With SevenNet-l3i5 (machine-learned potential), we obtain for Nb₂WCN₂ [Cm] an average volume per atom of 11 Å³ per atom.
With MACE-MPA-0+D3(BJ) (machine-learned potential), we obtain for LiLaO₂ [P4/mmm] an average volume per atom of 13 Å³ per atom.
With PBE+U, we obtain for NaGeVO₄ [Pnma] an average volume per atom of 12 Å³ per atom.
With PBEsol, we obtain for Sc₂YAlO₆ [P6̄m2] an average volume per atom of 12 Å³ per atom.
With LDA, we obtain for TiMo₃CN₃ [P3m1] an average volume per atom of 10 Å³ per atom.
Calculations on YAlN₂ [R3̄m] with r2SCAN yield an average volume per atom of 11 Å³ per atom.
Calculations on beta-Sn (ε_biax = +1% in the (001) plane) with PBE yield an average volume per atom of 29 Å³ per atom. In experiments on unstrained Sn (I41/amd), the volume is 27.05 Å³/atom (diffraction).
Calculations on ZnTe [P6₄22] with PBEsol yield an average volume per atom of 25 Å³ per atom. As measured, ZnTe (F-43m) has a volume of 28.08 Å³/atom (diffraction).
Calculations on Ta2NbN3 [R32] with rev-vdW-DF2 yield an average volume per atom of 11 Å³ per atom.
Calculations on SnGe3S4 [C2/m] (-1% biaxial strain in the (001) plane) with PET-OMat-S (machine-learned potential) yield an average volume per atom of 21 Å³ per atom.
Calculations on pyrite-type HAlO₂ (+0.8% strain applied along the [001] axis) with r2SCAN yield an average volume per atom of 7 Å³ per atom. When unstrained HAlO2 (Pnma) is measured, the volume is 7.38 Å³/atom (diffraction).
With PBEsol, we obtain for L12 MnNi₃ (ε_biax = +1% in the (111) plane) an average volume per atom of 11 Å³ per atom. Measurements on unstrained MnNi3 (Pm-3m) find a volume of 11.60 Å³/atom (diffraction).